DFT (r2SCAN) run on ZnInGeN3 in P2_1, No. 4 finished: high-frequency dielectric constant = 6.35, lowest zone-center optical phonon frequency = 81 cm⁻¹, highest zone-centre vibrational frequency including the LO shift = 766 cm⁻¹
DFT (r2SCAN) run on RbPN2 in Fd-3m, No. 227 finished: magnetic moment = 0.00 μ_B/atom
DFT (r2SCAN) run on RbSbO3 in Fd-3m finished: magnetic moment = 0.00 μ_B/atom
DFT (r2SCAN) run on Ca3Y(BO3)3 in Cm finished: calculated electronic band gap = 4.94 eV
hybrid DFT (HSE06) run on CuBe2BS4 in Pc finished: heat of formation = -0.80 eV atom⁻¹
DFT (r2SCAN) run on KLiSe in P4/nmm, No. 129 finished: heat of formation = -1.41 eV atom⁻¹
a Pourbaix diagram (r²SCAN, with tabulated energies of ions and oxides) run on YScS2 in R-3m, No. 166, pH: 7 finished: energy above the Pourbaix hull at pH = 7 and E = 1.23 V = 5.87 eV atom⁻¹, proportion of atoms other than O and H forming aqueous or gaseous species at 1.23 V and pH 7 = 75 %, volume ratio of oxygen-containing solid products to the parent phase at pH 7 and 1.23 V = 0.4
G0W0 with spin-orbit coupling run on GaGeSe in R-3m, No. 166 finished: calculated electronic band gap = 1.26 eV
DFT (r2SCAN) run on KTl3 in P6_3/mmc, No. 194 finished: spectral bandwidth of optical hyperbolicity = 0.00 eV, chroma C* = 4, CIELAB lightness = 83, a* (+ red, − green) = 0.00, CIELAB b* = -4, lowest plasma energy ħω_p over all polarisations = 2.74 eV
r²SCAN+rVV10 run on Ca2RhH6 in Fm-3m finished: heat of formation = -0.66 eV atom⁻¹
PBE0 run on CaSO4 in I222 finished: calculated electronic band gap = 8.38 eV
DFT (r2SCAN) run on Zr2CdZnAl4 in P4/mmm finished: r2SCAN electron-phonon resistivity at 300 K in the lowest-resistivity direction = 6.24 μΩ-cm, resistivity ratio of the least conductive to the most conductive direction at the r2SCAN level = 1.28, ρph(77 K) from Ziman's formula with r2SCAN = 0.79 μΩ-cm, r2SCAN phonon-limited TCR at 300 K = 0.39 % per K, Drude mean free time of electrons at 300 K from the r2SCAN functional = 23.6 fs, ħω_p (r²SCAN) = 5.33 eV
DFT (r2SCAN) run on Ca3Y5P4 in R3m, No. 160 finished: mean atomic volume = 29.6 Å³/atom
DFT (r2SCAN) run on Ca5AuGa2 in I4/mcm, No. 140 finished: heat of formation = -0.50 eV atom⁻¹
r²SCAN+U run on P2-NaCoO2 finished: magnetic moment = 0.00 μ_B/atom
DFT (r2SCAN) run on BaSrPt in Pnma, No. 62 finished: crystallographic density Dx = 6.09 g/cm^3, energy relative to the most stable decomposition products = 29 meV per atom, E_coh per atom = 3.86 eV atom⁻¹, electronic DOS g(EF) = 0.29 per eV per atom